Calculated properties

At the PBEsol level, C1 N5 Nb3 Ta3 (space group Cm, No. 8) (+0.8% (001) biaxial strain) shows an a-axis length of 12.23 Å, a unit-cell parameter b of 2.998 Å, a lattice parameter c of 7.503 Å, a density of 11.77 g/cm3, a mean nearest-neighbour (NN) spacing of 2.187 Å and a minimum first-shell distance around N of 2.172 Å.
At the CHGNet 0.3.0 (machine-learned potential) level, 2H-copper aluminum oxide shows a volume per atom of 10.2 Å3/atom. In experiments on CuAlO2 (P63/mmc), the volume is 9.99 Å³/atom (diffraction).
At the EAM (force field) level, Cu2 Ni1 Pt1 (space group C2/m, No. 12) (4.5 GPa) shows a lowest zone-center optical phonon frequency (negative if imaginary) of 103.3 1/cm.
According to rev-vdW-DF2, Al1 N6 Sc3 Y2 (space group Cm, No. 8) has a CBM effective mass of 0.24 m0.
According to GFN1-xTB (tight binding), Pb2 Se4 Si1 (space group P2_1/c, No. 14) (-1.5% (001) biaxial strain) has a volume per atom of 25.0 Å3/atom. In experiments on unstrained Pb2 Se4 Si1 (P21/c), the volume is 27.97 Å³/atom (diffraction).
At the PBEsol level, Al2 O6 Sr1 Zr1 (space group P4/mmm, No. 123) shows a ΔHf of -3.04 eV atom⁻¹.
According to PBEsol, ordered NaCl0.8Br0.2 (space group R-3m, No. 166) (-2.4% (0001) biaxial strain) has a direction-averaged hole mass mh (harmonic mean) of 1.056 m0, a ΔE vs. the undeformed cell of 4.426 meV atom⁻¹ and an average in-plane stress (tensile positive) of -1.128 GPa.
At the PBEsol level, sodium ferrite (space group C2/m, No. 12) shows a volume per atom of 10.4 Å3/atom. Experiment gives NaFeO2 (Pna21) a volume of 13.60 Å³/atom (diffraction).